First-principles data

Task: estimate the the study of doping limits (r2SCAN, against HSE06's band edges) result for MgIn2O4 (Imma).
Answer: n-type doping limit below the conduction band minimum -0.70 eV, p-type doping limit above the VBM 2.04 eV and min(n-type doping limit below CBM, p-type doping limit above VBM) -0.70 eV

Q: What does HSE06 give for scheelite lutetium phosphate?
A: The net spin moment is 0.0 μB per atom.

Task: estimate the r2SCAN result for orthorhombic LaNiSi₂ (Cmcm).
Answer: mean atomic volume 18 Å³ per atom

Task: estimate the HSE06 result for tetragonal Ba₃Sc₂O₆ (I4/mmm).
Answer: calculated Eg (direct) 3.43 eV, theoretical density 5.41 g cm⁻³ and energy above the convex hull of competing phases -12 meV/atom

Q: What does r2SCAN+U give for a (010)-oriented surface of monoclinic NaFeTi₃O₈ (Cm)?
A: The adsorption energy of atomic hydrogen on a surface anion is -0.92 eV.

Q: What does r2SCAN+rVV10 give for a neutral O vacancy in orthorhombic Re₂O₅(SO₄)₂ (Pba2) (oxygen-rich environment)?
A: The defect formation energy is 2.0 eV.

Q: What does r2SCAN+rVV10 give for PtSnSe (P213)?
A: The formation energy is -0.6 eV atom⁻¹.

Task: estimate the r2SCAN result for a (112̄0)-oriented surface of rhombohedral YAgS₂ (R3m).
Answer: molecular H₂ adsorption energy (DFT, r2SCAN) -0.18 eV

Q: What does r2SCAN give for a (103)-oriented surface of orthorhombic Y₂Zn₃ (Immm)?
A: The surface energy γ is 1.2 J/m^2.

Task: estimate the an independent-particle absorption spectrum (r2SCAN, shifted to HSE06's gap) result for Sc2TiO5 (Cmc21) (gap: HSE06, wavelength: 589, thickness: 500).
Answer: calculated offset of the absorption edge above Eg 0.06 eV, refractive index at 589 nm 2.06 and birefringence value (Δn) at λ = 589 nm 0.045

Task: estimate the HSE06 result for rhombohedral BiScTe₃ (R3m).
Answer: calculated Eg (direct) 1.56 eV and calculated electronic band gap Eg with SOC included 0.15 eV

Q: What does r2SCAN give for a (210)-oriented surface of cubic V₇Ge (Pm3̄)?
A: The surface energy γ is 2.7 J/m^2.

Q: What does HSE06 give for anti-bixbyite zinc nitride?
A: The calculated Eg (direct) is 0.92 eV.
In experiments on Zn3N2 (cubic, Ia-3), the band gap is 1.23 eV (film).

Q: What does r2SCAN+U give for monoclinic Li₂Ni₃Si₃O₁₀ (C2/c)?
A: The theoretical density is 3.92 g cm⁻³ and the energy above the convex hull of competing phases is 32 meV/atom.

Task: estimate the r2SCAN result for monoclinic ZrTi₅N₄ (C2/m).
Answer: shear modulus G 120 GPa and modulus of elasticity 303 GPa

Q: What does r2SCAN give for rhombohedral ZrMn₂ (R3̄m)?
A: The shear modulus G is 79 GPa and the modulus of elasticity is 175 GPa.